{"compound": "Ga2NP", "space_group": "P-4m2, tetragonal", "method": "PET-MAD-S 1.6 (machine-learned potential)", "polycrystalline shear modulus in the Voigt-Reuss-Hill approximation [GPa]": 71.09, "Young's modulus E in the Hill approximation [GPa]": 178.8, "stiffness matrix element C11 [GPa]": 236.6, "stiffness matrix element C12 [GPa]": 46.92, "stiffness matrix element C13 [GPa]": 92.08, "stiffness matrix element C33 [GPa]": 170.4}
{"compound": "Pb2TiNbO6", "space_group": "P4/mmm, tetragonal", "system": "at a pressure of 20 GPa", "method": "DFT-PBE", "volume per atom [Å³ per atom]": 11.9}
{"compound": "InS (indium monosulfide)", "space_group": "F-43m, cubic", "method": "DFT-r2SCAN", "electronic DOS in a window of about ±0.2 eV centered on the Fermi energy [states/eV per atom]": 0.572, "average vF [10⁵ m/s]": 4.716, "ΔE relative to Pnnm [meV/atom]": 381.2}
{"compound": "ordered Hf0.5Zr0.5MoO4", "space_group": "C222, orthorhombic", "method": "DFT-r2SCAN", "volume per atom [Å³ per atom]": 13.5}
{"compound": "Fe (iron)", "space_group": "I-43m, cubic", "experiment": "Fe (Im-3m): volume 11.70 Å³/atom (8 K, diffraction)", "method": "DFT (LDA)", "remark": "doubtful", "volume per atom [Å³ per atom]": 9.9}
{"compound": "W2AuAl5", "space_group": "P4/mmm, tetragonal", "system": "(001) plane strained biaxially by +1.5%, remaining dimensions unchanged", "method": "optB88-vdW", "remark": "doubtful", "electronic DOS in a window of about ±0.2 eV centered on the Fermi energy [states/eV per atom]": 0.191}
{"compound": "rutile hafnia", "experiment": "HfO2 (monoclinic, P21/c): smallest direct gap 5.61 eV (powder, 300 K, diffuse reflectance)", "method": "DFT-PBE", "theoretical minimum direct band gap [eV]": 4.000}
{"compound": "ordered HfS0.4Se1.6", "space_group": "P-3m1, trigonal", "method": "r²SCAN+rVV10", "theoretical minimum direct band gap [eV]": 1.524}